- Hg2PBr (space group R3m): SevenNet-l3i5 (machine-learned potential) lowest zone-center optical phonon frequency (negative if imaginary) 25.95 1/cm
- GaTe, sheet: PBE+D3(BJ) hole effective mass (harmonic mean over directions) 2.045 m₀
- ZrTe2 (space group P-3m1), +3% biaxial strain in the (0001) plane, other dimensions held: PBE+D3(BJ) (remark: without LO-TO splitting) highest Γ-point phonon frequency 210 1/cm
- rock-salt lanthanum arsenide (space group Fm3̄m), +1% [110] uniaxial strain: DFT-PBE (remark: doubtful) density of states within about 0.2 eV of the Fermi energy 0.102 states/eV per atom
- ordered WSe₁.₅Te₀.₅ (space group P3m1), -2% [112̄0] uniaxial strain: rev-vdW-DF2 hole effective mass (harmonic mean over directions) 1.137 m₀, strain energy 4.941 meV per atom, uniaxial stress (+ tensile, − compressive) -3.675 GPa
- SiSn (space group Cm), -1% biaxial strain in the (010) plane: DFT-PBEsol maximum distance from Si to its first-shell neighbors 2.668 Å, strain along the (010) plane normal 0.670 %
- Ge₂Si (space group P3̄m1): DFT-PBE (remark: without LO-TO splitting) highest Γ-point phonon frequency 387 1/cm
- Hg₂Na (space group P6/mmm): DFT-PBE out-of-plane (c-axis) ρλ product 9.950 10⁻¹⁶ Ω m²
- tetradymite-type Bi₂Se₂Te: PBE+D3(BJ) volume per atom 29.8 Å³ per atom; vs measured: volume = 29.43 Å³/atom (diffraction)
- cubic SrTiO3 (space group Pm-3m), -0.8% biaxial strain in the (001) plane: PET-OMat-S (machine-learned potential) volume per atom 12.1 Å³ per atom; vs measured: unstrained SrTiO3 (Pm-3m): volume = 11.91 Å³/atom (diffraction)
- bismuth oxyselenide (Bi₂O₂Se) (space group I4/mmm), under 3 GPa: DFT-PBE volume change -3.572 %
- NiAs-type PtSb: DFT (r2SCAN) density of states within about 0.2 eV of the Fermi energy 0.445 states/eV per atom, average Fermi velocity 7.587 10⁵ m/s